Computed values

Within AM05, Ga1 In1 O4 Si1 (C2/m) (remark: doubtful: it includes the strain energy of another functional's geometry) is found to have an enthalpy of formation of -1.68 eV/atom. Within PBEsol, In3 P2 Sb1 (P3m1) is found to have an enthalpy of formation of -0.11 eV/atom. Sr2SnNbO6 (P4/mmm) was studied in PBE, where its enthalpy of formation equals -2.44 eV/atom. O5 Ta2 (Cm) was studied in r2SCAN, where its enthalpy of formation equals -3.06 eV/atom. Experiment gives O5 Ta2 (β) a formation enthalpy of -489 kcal/mol (powder, 298.15 K, combustion bomb calorimetry). Hf1 O6 Si1 Sr2 (Fm-3m) was studied in MACE-MPA-0 (machine-learned potential), where its enthalpy of formation equals -3.27 eV/atom. Bi1 Br8 Ta1 (P2/m) was studied in optB88-vdW, where its enthalpy of formation equals -1.17 eV/atom. Within r2SCAN+rVV10, Bi5 Sb3 Se12 (Pm) (remark: doubtful: it includes the strain energy of another functional's geometry) is found to have an enthalpy of formation of -0.37 eV/atom. Within LDA, Bi1 Ca4 Li2 Pb1 (R-3m) (remark: doubtful: it includes the strain energy of another functional's geometry) is found to have an enthalpy of formation of -0.50 eV/atom. cubic KTaO3 was studied in PBEsol, where its enthalpy of formation equals -2.76 eV/atom. In experiments on it, the formation enthalpy is -2.919 eV/atom (perovskite, powder, calorimetry). CuGaO2 (R3m) was studied in PBE (remark: doubtful: it includes the strain energy of another functional's geometry), where its enthalpy of formation equals -1.05 eV/atom. Hg1 Te6 Zn5 (Pm) was studied in r2SCAN, where its enthalpy of formation equals -0.49 eV/atom. C2 Nb1 Si1 (P3m1) was studied in PBEsol, where its enthalpy of formation equals 0.07 eV/atom. Within RPBE, SiC (P3m1) (remark: doubtful: it includes the strain energy of another functional's geometry) is found to have an enthalpy of formation of -0.23 eV/atom. Experimentally, SiC (cubic, beta, F-43m) has a formation enthalpy of -65.3 kJ/mol (298.15 K). Within SevenNet-l3i5 (machine-learned potential), Nb1 O6 Zr2 (I4/mmm) is found to have an enthalpy of formation of -2.91 eV/atom. Cd4 Mg2 Se7 Zn1 (R3m) was studied in PBE (remark: doubtful: it includes the strain energy of another functional's geometry), where its enthalpy of formation equals -0.79 eV/atom. Within LDA, Cd1 Mn1 S2 (C2/m) (remark: doubtful: it includes the strain energy of another functional's geometry) is found to have an enthalpy of formation of -0.53 eV/atom. PtPd (Imma) was studied in PET-MAD-S 1.6 (machine-learned potential), where its enthalpy of formation equals -0.06 eV/atom. Ge1 Ir1 Ni1 Si1 (P4mm) was studied in SevenNet-0 (machine-learned potential), where its enthalpy of formation equals -0.41 eV/atom. Within BLYP, CaSc2ZrO6 (R32) (remark: doubtful: it includes the strain energy of another functional's geometry) is found to have an enthalpy of formation of -3.48 eV/atom. Ag2 S4 Sn1 Zn1 (I-42m) was studied in PW91 (remark: doubtful: it includes the strain energy of another functional's geometry), where its enthalpy of formation equals -0.39 eV/atom. Within PBE, Ag2 Na1 (Fd-3m) is found to have an enthalpy of formation of -0.10 eV/atom. Cu4 S3 Se1 (P3m1) was studied in PBE, where its enthalpy of formation equals -0.16 eV/atom. Al2 As2 B1 P1 (Imm2) was studied in PBE, where its enthalpy of formation equals -0.24 eV/atom. B6 N7 Sc1 (Fmm2) was studied in PET-OMat-S+D3(BJ) (machine-learned potential), where its enthalpy of formation equals -1.13 eV/atom. Within MACE-MPA-0 (machine-learned potential), Pb2HfZrO6 (I4/m) is found to have an enthalpy of formation of -2.65 eV/atom. Within SevenNet-0+D3(BJ) (machine-learned potential), Al2 As1 O8 P1 (P222) is found to have an enthalpy of formation of -2.00 eV/atom. O2 Ru1 S2 Sr2 (Imm2) was studied in rSCAN (remark: doubtful: it includes the strain energy of another functional's geometry), where its enthalpy of formation equals -1.75 eV/atom. Within r2SCAN, β-LiAl (Fd-3m) is found to have an enthalpy of formation of -0.19 eV/atom. Experiment gives it a formation enthalpy of -0.282 eV/atom (298 K). Al6P2NAs3 (P31m) was studied in MACE-MPA-0 (machine-learned potential), where its enthalpy of formation equals -0.58 eV/atom. Ge1 Si2 (P3m1) was studied in PBE, where its enthalpy of formation equals 0.03 eV/atom. GaAlSe3 (Cm) was studied in LDA, where its enthalpy of formation equals -0.67 eV/atom. H6 Li1 Pb1 Ti1 (F-43m) was studied in r2SCAN (remark: doubtful: it includes the strain energy of another functional's geometry), where its enthalpy of formation equals 0.07 eV/atom.